Computed values

Q: What does optB86b-vdW give for 3R-WSe2?
A: The formation energy is -0.55 eV per atom.
As measured, WSe2 (P63/mmc) has a formation enthalpy of -185.3 kJ/mol, or -0.6402 eV/atom (298 K).

Q: What does r²SCAN, Reuss's bound at 300 K give for BaBiO2Cl (space group Cmcm)?
A: The Reuss bulk modulus at 300 K by r2SCAN is 35 GPa.

Task: estimate the a Pourbaix diagram (r²SCAN, with tabulated energies of ions and oxides) result for triclinic Si4O5(PO4)2 (space group No. 2) (pH: 7).
Answer: driving force to decompose in water at pH 7 and 1.23 V 0.20 eV per atom, share of its atoms other than O and H that dissolve or leave as gas at pH 7 and 1.23 V 100 % and volume of the solids with oxygen that it turns into at pH 7 and 1.23 V, over its own 0.0

Q: What does r²SCAN give for tetragonal HoAgPF (space group No. 129)?
A: The formation energy is -2.00 eV per atom.

Task: estimate the PBEsol result for hexagonal TaP (space group No. 187).
Answer: phonon-limited resistivity at 300 K along the best direction 11.28 μΩ cm, ratio of the highest to the lowest resistivity by direction 2.19, phonon-limited resistivity at 77 K by Ziman's formula 1.99 μΩ cm, rise of the phonon-limited resistivity with temperature at 300 K 0.407 % per K, Drude lifetime of the electrons at 300 K 60.7 fs and plasma energy in PBEsol 2.13 eV

Q: What does r²SCAN with spin-orbit coupling give for TlSc(SO4)2 (space group P-3m1)?
A: The band gap with spin-orbit coupling in r2SCAN is 4.75 eV.

Q: What does r²SCAN+rVV10 give for orthorhombic Li2Si7O15 (space group No. 39)?
A: The volume is 12.7 Å³ per atom.

Q: What does HSE06 give for tetragonal BaTiO3 (space group No. 99)?
A: The computed least direct gap is 3.89 eV, the density is 6.00 g/cm³ and the energy above competing phases is -26 meV/atom.
When it is measured, the smallest direct gap is 3.05 eV (298 K, optical absorption) and the density is 6012 kg/m³, or 6.012 g/cm³.

Q: What does a learned potential, harmonic, on a structure that the potential relaxed and DFT didn't give for Ru2TaGe (space group C2/m)?
A: The lowest optical phonon at Γ (negative if imaginary) by a learned potential is 78 cm⁻¹, the highest phonon at Γ without the LO shift by a learned potential is 280 cm⁻¹, the lowest phonon among the waves that double the cell (negative if imaginary) by a learned potential is 48 cm⁻¹, the most imaginary phonon (negative, or 0 if there is none) by a learned potential is 0 cm⁻¹, the top of the phonon spectrum by a learned potential is 293 cm⁻¹ and the mean phonon frequency by a learned potential is 165 cm⁻¹.

Q: What does r²SCAN give for cubic FeHfTe (space group No. 216)?
A: The computed least direct gap is 1.91 eV.

Task: estimate the phonons alone in r²SCAN, at 300 K result for hexagonal Th2AsS (space group No. 194).
Answer: mean free path of electrons at 300 K in r2SCAN 6.2 nm

Q: What does r²SCAN+D4 give for monoclinic CuHgSCl (space group No. 10)?
A: The computed least direct gap is 0.85 eV.

Task: estimate the r²SCAN result for tetragonal NiCuAl2 (space group No. 123).
Answer: volume 12.2 Å³ per atom

Task: estimate the r²SCAN result for thenardite-type Cd2SiO4.
Answer: hole mass in the heaviest direction 4.17 mₑ, holes' distance to the next band at their edge 0.12 eV, electrons' least distance to the next band, among the states near their edge 3.57 eV and holes' least distance to the next band, among the states near their edge 0.00 eV

Q: What does PBEsol, harmonic give for rhombohedral RbNbCl6 (space group No. 148) (element: Rb)?
A: The frequency of the lowest optical phonon at the zone's centre by PBEsol (negative if imaginary) is 34 cm⁻¹, the highest phonon at Γ without the LO shift by PBEsol is 360 cm⁻¹, the lowest phonon among the waves that double the cell (negative if imaginary) by PBEsol is 22 cm⁻¹, the most imaginary phonon (negative, or 0 if there is none) by PBEsol is 0 cm⁻¹, the top of the phonon spectrum by PBEsol is 378 cm⁻¹ and the mean phonon frequency by PBEsol is 150 cm⁻¹.

Task: estimate the r²SCAN result for Ni2Cr2S5 (space group C2/m).
Answer: computed band gap 0.68 eV

Q: What does r²SCAN+rVV10 give for tetragonal CaBiI (space group No. 129) (anion: I)?
A: The energy of hydrolysis to HI is 0.23 eV per H₂O.

Q: What does r²SCAN give for orthorhombic La3GaN (space group No. 74)?
A: The volume is 26.0 Å³ per atom.

Q: What does PBEsol give for tetragonal Ni5PdGaTe2 (space group No. 107)?
A: The computed band gap is 0.00 eV.

Task: estimate the r²SCAN result for orthorhombic Li3NbO4 (space group No. 31).
Answer: formation energy -2.61 eV per atom

Task: estimate the r²SCAN result for orthorhombic BeHCl (space group No. 19).
Answer: magnetic moment 0.00 μB per atom

Task: estimate the r²SCAN+rVV10 result for LuAlB4 (space group Cmmm).
Answer: formation energy -0.55 eV per atom

Q: What does r²SCAN+rVV10 give for rhombohedral CaTiF6 (space group No. 148)?
A: The volume is 14.2 Å³ per atom.
Experiment gives CaTiF6 (R-3m) a volume of 16.99 Å³/atom (diffraction).

Task: estimate the DD-r²SCANH with spin-orbit coupling result for triclinic KAu(BrO3)4 (space group No. 1).
Answer: computed band gap 5.38 eV